Calculated properties

NaFe4Sb12 (Im-3), +3% biaxial strain in the (001) plane | GGA-PBE | volume 24 Å³/atom
TaC (P6_3mc, No. 186), started as P63mc (form 2) | r²SCAN | density of states within about 0.2 eV of the Fermi level 0.332 states/eV per atom
Mn3Co2Ni (P4/mmm, No. 123), -0.8% biaxial strain in the (001) plane | GGA-PBE | lattice constant a 2.860 Å | lattice constant c 8.691 Å | density 7.973 g/cm³ | mean distance to the nearest neighbour 2.481 Å | shortest distance from Ni to its first shell of neighbours 2.512 Å | longest distance from Ni to its first shell of neighbours 2.512 Å
alpha-cristobalite SiO2 (P41212), -1% uniaxial strain along [001] | Vashishta (force field) (remark: without LO-TO splitting) | highest zone-center phonon frequency 594 cm-1; vs experiment: unstrained SiO2 (P41212): highest zone-centre phonon = 1196 cm⁻¹ (powder, infrared spectroscopy)
Y2BiO2 (I4/mmm, No. 139), +1.5% biaxial strain in the (001) plane | PET-OMAD-S (machine-learned potential) | energy relative to the unstrained cell 5.056 meV/atom | mean in-plane stress, positive in tension 2.618 GPa
InGa5Se4S2 (Cm, No. 8), +3.6% biaxial strain in the (100) plane | PBE+D3 | hole mass (harmonic mean over directions) 0.212 m_e
ordered AlP0.5As0.5 (P-4m2, No. 115) | LDA | elastic Debye temperature 458.1 K
anti-CdCl2-type Cs2O (R-3m, No. 166), at 1.5 GPa | PBE+D3 | volume 32 Å³/atom; vs experiment: Cs2O (R-3m) at ambient pressure: volume = 33.10 Å³/atom (diffraction)
CoPtCu (P3m1, No. 156) | GGA-PBEsol | density of states within about 0.2 eV of the Fermi level 0.918 states/eV per atom | mean Fermi velocity 3.708 10⁵ m/s | spin polarisation near the Fermi level -62.20 % | largest spin moment on one atom 1.761 μB
Cu2NiTi3S8 (R-3m, No. 166), -0.8% biaxial strain in the (0001) plane | CHGNet 0.3.0 (machine-learned potential) | energy relative to the unstrained cell 0.787 meV/atom | mean in-plane stress, positive in tension -0.930 GPa
TaCrCN (Pmm2, No. 25) | SevenNet-0 (machine-learned potential) | volume 10 Å³/atom
TiFeO4 (C222) | PET-OMat-S (machine-learned potential) | volume 12 Å³/atom
TaIrTe4, sheet, +1% biaxial strain in its plane | GGA-PBEsol | energy relative to the unstrained cell 2.241 meV/atom | mean in-plane stress, positive in tension 0.917 N/m
Cs2PbSnBr6 (Fm-3m, No. 225), +1.6% uniaxial strain along [001] | GGA-PBEsol | hole mass (harmonic mean over directions) 0.081 m_e | energy relative to the unstrained cell 1.484 meV/atom | uniaxial stress, positive in tension 0.757 GPa
RuBr3 (P6_3/mcm, No. 193), +2.4% biaxial strain in the (0001) plane | r2SCAN+D3(BJ) | strain normal to the (0001) plane -0.393 %
NbCo2 (Fd-3m, No. 227), +0.5% biaxial strain in the (111) plane | revPBE | density of states within about 0.2 eV of the Fermi level 1.575 states/eV per atom
cubic GaP, +1.5% shear strain between [110] and [001] | LDA (remark: doubtful) | mean electron effective mass 0.32 m_e; vs experiment: unstrained GaP (zincblende, F-43m): electron mass = 0.35 m_e (X minimum)
NaH4BO4 (P2_1/c, No. 14) | LDA | theoretical band gap 4.9 eV
ordered Hf0.25Zr0.25Ti0.5Si (Pmmm, No. 47), at 20 GPa | r²SCAN | theoretical band gap 0.0 eV
ordered Ba0.5Ca0.5ZrO3 (P4/mmm, No. 123) | r²SCAN (remark: doubtful: it includes the strain energy of another functional's geometry) | formation energy -3.5 eV/atom
ZnCdSnO3 (P4mm) | r²SCAN (remark: doubtful: it includes the strain energy of another functional's geometry) | formation energy -1.1 eV/atom
CaPbZr2O6 (Pmm2, No. 25) | GGA-PBE | volume 15 Å³/atom
Ca2Ag3Ga3 (Pm, No. 6), -3% biaxial strain in the (010) plane | GGA-PBE | volume 21 Å³/atom
LiZn (P4/mmm) | MACE-MPA-0 (machine-learned potential) | volume 15 Å³/atom; vs experiment: LiZn (Fd-3m): volume = 15.14 Å³/atom (diffraction)
ordered KCl0.5Br0.5 (P4/mmm, No. 123), at 4.5 GPa | GGA-PBE | change in volume -17.45 %
ordered Cd0.2Zn0.8S0.2Se0.8 (Imm2, No. 44) | HSE06@PBE | theoretical smallest direct gap 2.034 eV
ZrTe2 (Pa-3, No. 205) | PET-MAD-S 1.6 (machine-learned potential) (remark: doubtful: it includes the strain energy of another functional's geometry) | energy relative to the Cmce structure 241.3 meV/atom
PtCu3Al8 (C222, No. 21), -1% biaxial strain in the (100) plane | GGA-PBEsol | density of states within about 0.4 eV of the Fermi level 0.383 states/eV per atom | mean in-plane stress, positive in tension -2.333 GPa
Ta4Nb2C3N3 (P-62m, No. 189) | GGA-PBE (remark: doubtful: it includes the strain energy of another functional's geometry) | formation energy -0.8 eV/atom
ordered AlP0.5Sb0.5 (P-4m2, No. 115), +2.4% uniaxial strain along [100] | GW (G0W0@PBE) | theoretical band gap 1.1 eV
ordered Mg0.5Zn2.5P2 (P-42m, No. 111), on the lattice of MgZn5As4 | GGA-PBE | mean distance to the nearest neighbour 2.573 Å | mean distance from the P site to its 6 nearest neighbours 2.595 Å
Ti2CoAl3 (P4mm, No. 99), at 2.5 GPa | PET-MAD-S 1.6 (machine-learned potential) (remark: doubtful: it relaxed to a cell whose proportions differ from the given one's by over 8%) | volume 14 Å³/atom